First-principles data

formula, space group, case, method, remark, result, experiment
PaNp5S6, C2/m, -, r2SCAN meta-GGA, -, calculated fundamental gap including spin–orbit effects 0.00 eV, -
As1 Ca3 O6, Cmc21, -, r2SCAN meta-GGA, -, mean Ca Bader volume 12.1 Å3; mean As Bader volume 8.0 Å3; mean O Bader volume 16.2 Å3, -
Ba1 Cu1 In1, Pnma, -, r2SCAN meta-GGA, -, 5p orbital population per In atom (occupied states) 2.8; band center ε_5p − E_F of occupied In states -2.01 eV, -
Co1 Er3 Si3, C2/m, -, r2SCAN meta-GGA, -, "unscreened plasma frequency 1.45 eV; root mean square (RMS) electron velocity on the Fermi surface 1.56 ×10⁵ m/s; ρλ 44.1 ×10⁻¹⁶ Ω m²; ω_p,min 1.29 eV; largest principal value of ω_p 1.58 eV; figure of merit ρλ along the optimal transport axis 38.6 ×10⁻¹⁶ Ω m²", -
Ni3 Pd3 Pt1, R-3, -, r2SCAN meta-GGA, -, "relative change in magnetic moment per unit volumetric strain, (dM/M)/(dV/V) 0.27; bulk modulus B 193 GPa", -
Cl5 O1 Rb2 Tc1, I4mm, -, r²SCAN+rVV10, -, distance between the nearest technetium and oxygen atoms 1.65 Å; distance between the nearest technetium and chlorine atoms 2.39 Å; distance between the nearest rubidium and chlorine atoms 3.40 Å, -
F6 Mg1 Pb1 Rb2, Fm-3m, -, r2SCAN meta-GGA, -, calculated electronic band gap 5.74 eV, -
P1 S4 Y5, I4/m, -, r2SCAN meta-GGA, -, incompressibility 97 GPa, -
Np2 Pu1 S6, Immm, -, r2SCAN meta-GGA, -, atomic volume 22.8 A^3/atom, -
Ac3 Br3 Os1, P21/m, osmium-189 Mössbauer spectra, r²SCAN+rVV10, -, isomer shift δ at the Os site referred to the iridium-189 source -2.66 mm/s, -
Rh6Sn3B2Bi2, P-62m, -, r2SCAN meta-GGA, -, 4d-projected local density of states at the Fermi level per eV per rhodium atom 0.48; 5s-projected local density of states at the Fermi level per eV per tin atom 0.064; 5p-projected local density of states at the Fermi level per eV per tin atom 0.25; 2p-projected local density of states at the Fermi level per eV per boron atom 0.12; 6s-projected local density of states at the Fermi level per eV per bismuth atom 0.078; 6p-projected local density of states at the Fermi level per eV per bismuth atom 0.35, -
La2Ni3IrSi4, P-4m2, 193Ir Mössbauer spectrum, r2SCAN meta-GGA, -, Ir isomer shift relative to Ir metal 0.57 mm/s, -
Ag2 K1 Se4 Ta1, Ama2, -, r²SCAN+rVV10 shifted to the HSE06 gap, -, long-wavelength refractive index 2.39; electronic dielectric constant 5.72; 589 nm refractive index 2.61; optical birefringence (λ → ∞) 0.071; Δn at 589 nm 0.081; direct optical absorption onset E_onset at 1 μm⁻¹ 2.65 eV, -
B2 Ca3 Co7, R-3m, -, r2SCAN meta-GGA, -, distance between the nearest cobalt and boron atoms 2.03 Å; Co–Co nearest-neighbor distance 2.51 Å; distance between the nearest calcium and cobalt atoms 2.95 Å, -
Ge1 Nb2, I4/mcm, -, r2SCAN meta-GGA, -, reflectivity for light of wavelength 450 nm 53 %; reflectivity for light of wavelength 550 nm 54 %; reflectivity for light of wavelength 633 nm 58 %; reflectivity for light of wavelength 650 nm 58 %, -
Fe2 Mn4 Sb3, P-4m2, antimony-121 Mössbauer spectra, r2SCAN meta-GGA, -, mean isomer shift δ with respect to InSb 1.72 mm/s, -
C22H12N6NiS4, P-1, -, r²SCAN+rVV10, -, atomic volume 11.8 A^3/atom, "volume 12.11 Å³/atom (293 K, diffraction)"
ZrFe4Ga8, I4/mmm, -, r2SCAN meta-GGA, -, mean atoms-in-molecules (AIM) charge on Zr 1.48 e; mean atoms-in-molecules (AIM) charge on Fe -0.12 e; mean atoms-in-molecules (AIM) charge on Ga -0.13 e, -
Co1 La1 Zn1, C2/m, -, r2SCAN meta-GGA, "metallic, and in good metals electrons carry most of the heat", "K/G 2.98; v_l 3.36 km s⁻¹; S-wave velocity V_S 1.62 km s⁻¹; average elastic wave velocity v_m 1.82 km s⁻¹; Debye temperature (Θ_D) 197 K; κ_L,min 0.49 W/mK", -
Pd6GaTe, P4/mmm, -, r2SCAN meta-GGA, -, calculated fundamental gap including spin–orbit effects 0.00 eV, -
Ga2 Ru1 Y6, P-62m, -, r2SCAN meta-GGA, -, ε′(633 nm) 0.46; ε″(633 nm) 13, -
Au1 Ge2 La1 Pd1, P4/nmm, -, r2SCAN meta-GGA, -, elastic constant C11 171 GPa; elastic constant C12 63.8 GPa; elastic constant C13 93.0 GPa; elastic constant C33 161 GPa; elastic constant C44 52.2 GPa; elastic constant C66 29.7 GPa, -
Au1 C2 Y3, P63/mmc, -, r2SCAN meta-GGA, -, 4d-projected local density of states at the Fermi level per eV per yttrium atom 0.048; 5d-projected local density of states at the Fermi level per eV per gold atom 0.004; 2p-projected local density of states at the Fermi level per eV per carbon atom 0.12, -
C2H6N4S, P-1, -, r²SCAN+rVV10 shifted to the HSE06 gap, -, direct optical absorption onset E_onset at 1 μm⁻¹ 5.70 eV; calculated blueshift of the absorption onset from the bandgap 0.09 eV; direct optical absorption onset E_onset at 10 μm⁻¹ 6.00 eV; α_direct at λ = 589 nm 0.00 per μm; ideal solar cell efficiency for a 0.5 μm thick absorber with direct absorption only 0.0 %, -